Ca5 Nb2 O8 Sr1 [I4/mmm] / DFT (PBEsol) (remark: doubtful) / density of states N(E) averaged over approximately EF ± 0.4 eV 0.396 states/eV per atom
K1 Li1 O6 Ta2 [R3] / MACE-MPA-0+D3(BJ) (machine-learned potential) / volume per atom 12.4 Å^3/atom
Pd6 Sc1 Ta1 [P4/mmm], substitutional Cd impurity at the Sc site, 1 of 4 replaced / DFT (PBEsol) / density of states N(E) averaged over approximately EF ± 0.4 eV 0.141 states/eV per atom
Ga1 In1 S3 [Cm], (010) face, t_film = 3.8 Å / MACE-MPA-0 (machine-learned potential) / surface energy γ 0.27 J/m2
W2Co5Mo [Cmmm] / DFT (PBEsol) / ρ 13.10 g cm⁻³ / mean nearest-neighbor separation 2.533 Å / lattice constant a 5.191 Å / lattice constant b 7.172 Å / c lattice constant 5.165 Å / average distance between Mo and its 8 nearest neighbours 2.543 Å
Mo2 S2 Se1 Te1 [P3m1], substitutional As impurity at the Se site, 1 of 4 replaced / PBE+D3(BJ) / lattice constant a 3.244 Å / c lattice constant 12.58 Å / average distance from the dopant site to its 3 nearest neighbors 2.538 Å / relative variation of the volume per atom -1.081 %
NiAgCu2 [P-3m1], (10-10) surface, 4.6 Å film / EAM (force field) / surface energy γ 1.29 J/m2
elemental iron [Fm3̄m], (001) face, t_film = 13.6 Å / r2SCAN+rVV10 (remark: doubtful) / density of states N(E) averaged over approximately EF ± 0.2 eV 1.868 states/eV per atom
Ge1 Sb2 Se2 Te2, neutral vacancy on the Te sublattice (3-fold site) in a sheet, 28-atom supercell, elemental reference states / DFT (PBE) / E_f 1.22 eV
Bi1 Li1 Pd2 [Fm3̄m], (110) face, t_film = 6.8 Å / DFT (PBEsol) / density of states N(E) averaged over approximately EF ± 0.2 eV 0.446 states/eV per atom
germanium, (001) face, hydrogen-terminated film, 5.8 Å thick / DFT (r2SCAN) / electron affinity (EA) 2.97 eV
VCo3 [I4/mmm], (100) surface, 5.2 Å film / DFT (LDA) (remark: doubtful) / density of states N(E) averaged over approximately EF ± 0.2 eV 1.654 states/eV per atom / DOS spin polarization near EF -34.89 % / largest single-site spin moment (m_max) 1.308 μ_B
M'-yttrium orthotantalate [P2/c], (010) face, t_film = 16.6 Å / DFT (PBE) / calculated band-gap energy 4.07 eV [expt.: YTaO4 (P2/c): optical gap = 5.1 eV (at an unstated temperature, from absorption and luminescence, on a powder)]
Bi2 Mn1 Te4 [R3̄m] / PBE+D3(BJ) / lattice constant a 4.280 Å / c lattice constant 40.34 Å / ρ 7.655 g cm⁻³ / mean nearest-neighbor separation 2.975 Å / average interlayer distance d 13.45 Å [expt.: a = 4.334, c = 40.91 Å (diffraction)]
KNa4Cl5 [Immm], neutral H interstitial, 30-atom cell / DFT (PBEsol) / largest displacement of a host atom 0.128 Å
Cd1 O1 S5 Zn5 [P3m1] / SevenNet-0 (machine-learned potential) / Voigt–Reuss–Hill shear modulus 22.59 GPa / polycrystalline Young's modulus (Hill) 60.95 GPa / elastic constant C11 95.14 GPa / elastic constant C12 56.73 GPa / elastic constant C13 46.31 GPa / elastic constant C33 116.8 GPa